Within PBEsol, rhombohedral CuKBrI in #160 (at 1.5 gigapascals) is found to have a hole mass (harmonic mean over directions) of 0.914 m_e.

Within PBEsol, Al4P2AsSb in Pmm2 is found to have a lattice constant a of 4.026 Å, a lattice constant b of 8.060 Å, a lattice constant c of 5.682 Å, a density of 3.301 g/cm³, a mean distance to the nearest neighbour of 2.435 Å and a shortest distance from Sb to its first shell of neighbours of 2.597 Å.

Within PBEsol, cubic perovskite potassium tin iodide in #221 (at 6 gigapascals) (remark: doubtful: the k-mesh, or the interpolation on it, may be too coarse) is found to have a lowest optical phonon at the zone centre (negative if imaginary) of -39.43 cm⁻¹.

trigonal Zr$_6$CO in #149 was studied in PBEsol, where its lattice constant a equals 5.626 Å, its lattice constant c equals 5.264 Å, its density equals 6.621 g/cm³ and its mean distance to the nearest neighbour equals 2.258 Å.

Within PBE, rhombohedral Al$_2$PAs in #166 is found to have a lattice constant a of 3.637 Å, a lattice constant c of 18.27 Å, a density of 3.806 g/cm³, a mean distance to the nearest neighbour of 2.568 Å, a shortest distance from P to its first shell of neighbours of 2.542 Å and a longest distance from P to its first shell of neighbours of 2.542 Å.

In experiments on RuAl (Pm-3m) at ambient pressure, the band gap is 0 eV (metallic, no gap). CsCl-type ruthenium aluminide (at 7.5 gigapascals) was studied in LDA (VWN), where its calculated band gap equals 0.00 eV.

Within PET-OMat-S (machine-learned potential), tetragonal InThTe in #129 (in the ThBiTe lattice) is found to have a bulk modulus of 51 GPa.

Within GW (G0W0 from PBE), Si2GeSn in P-4m2 (-2% uniaxial strain along [001]) is found to have a calculated band gap of 0.52 eV.

A 2D form of lead(II) oxide (in-plane uniaxial ε = +2.4%, ⊥ shortest lattice translation) was studied in PBE, where its electron affinity equals 1.93 eV.

Measurements on IrO2 (P42/mnm) at ambient pressure find a volume of 10.68 Å³/atom (diffraction). Within PET-MAD-S 1.6 (machine-learned potential), rutile iridium oxide (at 8 gigapascals) is found to have a volume of 10.3 Å³ per atom.

In4SbP3 in P-43m was studied in PET-OMAD-S (machine-learned potential), where its formation energy equals -0.13 eV per atom.

tetragonal CrVNd$_2$O$_6$ in #123 (at 8 gigapascals) was studied in SevenNet-l3i5 (machine-learned potential), where its volume equals 11.5 Å³ per atom.

trigonal ReMoSe$_3$Te in #156 (at 3 gigapascals) was studied in r2SCAN, where its density of states within about 0.2 eV of the Fermi level equals 0.365 states/eV per atom, its spin polarisation near the Fermi level equals 75.54 % and its largest spin moment on one atom equals 0.955 μB.

In the lab, TiO2 (P42/mnm) at ambient pressure shows a volume of 10.40 Å³/atom (diffraction). TiO2 in P6222 (at 6 GPa) was studied in PBE, where its volume equals 18.7 Å³ per atom.

Within PBE+D3(BJ), monoclinic PtHfSe$_4$ in #10 (-1.5% equibiaxial strain in (100)) is found to have an energy relative to the unstrained cell of 3.824 meV/atom and a mean in-plane stress, positive in tension of -1.735 GPa.

rhombohedral potassium metaantimonate in #148 was studied in LDA, where its bulk modulus equals 79 GPa.

Within PBEsol, GeSi2N4 in Pm (-3% uniaxial strain along [010]) (remark: doubtful) is found to have an energy relative to the unstrained cell of 14.97 meV/atom.

L11 AgPt in #166 was studied in EAM (force field), where its bulk modulus equals 190 GPa.

As measured, Fe (Im-3m) has a shear modulus of 81.6 GPa (293 K), a Young's modulus of 211 GPa (bcc), a C11 of 237 GPa (bcc, 250 K) and a C12 of 140 GPa (α, 298 K). cubic iron in #229 (relaxed from bcc) was studied in LDA, where its density of states within about 0.2 eV of the Fermi level equals 1.044 states/eV per atom, its mean Fermi velocity equals 4.201 10⁵ m/s, its shear modulus (Hill average) equals 118.8 GPa, its Young's modulus (Hill average) equals 308.6 GPa, its elastic constant C11 equals 363.1 GPa and its elastic constant C12 equals 200.6 GPa.

Within PET-OMat-S (machine-learned potential), trigonal Ni$_5$Fe in #164 (+2.4% axial strain in the [0001] direction) is found to have an energy relative to the unstrained cell of 6.003 meV/atom and a uniaxial stress, positive in tension of 7.240 GPa.

Within GLLB-SC, monoclinic Al$_2$GaInSe$_6$ in #6 is found to have a calculated band gap of 1.97 eV.

Within optB88-vdW, SrPbAsI in R3m is found to have an electron effective mass of 0.32 electron masses.

rhombohedral TiHfN$_2$ in #160 was studied in PBEsol, where its volume equals 13.1 Å³ per atom.

Ni3GeSi2 in Pm (+2% uniaxial strain along [001]) was studied in LDA, where its volume equals 11.5 Å³ per atom.

Within PBEsol, monoclinic HfNb$_2$N$_3$ in #12 is found to have a density of 10.39 g/cm³, a mean distance to the nearest neighbour of 2.189 Å, a lattice constant a of 10.40 Å, a lattice constant b of 3.114 Å, a lattice constant c of 8.842 Å and a β of the conventional cell of 114.9 °.

Within PBE, orthorhombic HfAl$_2$SrO$_6$ in #44 (remark: doubtful) is found to have a hole mass (harmonic mean over directions) of 1.201 m_e.

A sheet of SnPtS4 (+2.4% biaxial strain in its plane) was studied in PBE, where its electron affinity equals 4.78 eV.

Within r2SCAN, a 2D form of antimony oxysulfide (+4.8% in-plane uniaxial strain perpendicular to the shortest lattice vector, other dimensions fixed) is found to have an ionization energy of 5.64 eV.

Within PBE, W2Mo5N7 in P-6m2 (-0.75% biaxial strain in the (0001) plane) is found to have a lattice constant a of 2.853 Å, a lattice constant c of 20.17 Å, a density of 11.04 g/cm³, a mean distance to the nearest neighbour of 2.175 Å, a shortest distance from Mo to its first shell of neighbours of 2.177 Å and a longest distance from Mo to its first shell of neighbours of 2.235 Å.

tetragonal ZrNbSi$_2$O$_8$ in #119 was studied in SevenNet-0 (machine-learned potential) (remark: without LO-TO splitting), where its highest zone-center phonon equals 926 cm⁻¹.

orthorhombic Ni$_2$Pd$_3$Co in #38 (+2% equibiaxial strain in (001)) was studied in PBEsol, where its lattice constant a equals 4.383 Å, its lattice constant b equals 2.697 Å, its lattice constant c equals 13.21 Å, its density equals 10.54 g/cm³, its mean distance to the nearest neighbour equals 2.521 Å and its shortest distance from Pd to its first shell of neighbours equals 2.510 Å.

In the lab, MnRhNiSn (L2_1 Heusler, Fm-3m) at ambient pressure shows a saturation moment per atom of 1.01 μB. Within r2SCAN, MnRhNiSn in F-43m (at 15 GPa) is found to have a magnetic moment of 1.16 μB per atom.